Computed values

* 1T-HfTe2: SCAN P-wave velocity 2.35 km/s, transverse sound speed c_T 1.46 km/s, Θ_D 142 K
* KAl3(SO4)2(OH)6 [R-3m]: r²SCAN P-wave velocity 6.88 km/s, transverse sound speed c_T 4.30 km/s, Θ_D 654 K
* 211 MAX phase AlNb2C: PBE+D3 P-wave velocity 7.33 km/s, transverse sound speed c_T 4.34 km/s, Θ_D 588 K; vs expt.: longitudinal speed of sound = 7.165 km/s (211 MAX phase), transverse speed of sound = 4.306 km/s (polycrystal, ultrasonic speeds of sound), Debye temperature = 577 K (polycrystal, from elastic constants, ultrasonic speeds of sound)
* zinc-blende BP: r2SCAN+rVV10 P-wave velocity 11.6 km/s, transverse sound speed c_T 7.64 km/s, Θ_D 1096 K; vs expt.: Debye temperature = 975 K (adamantine, single crystal)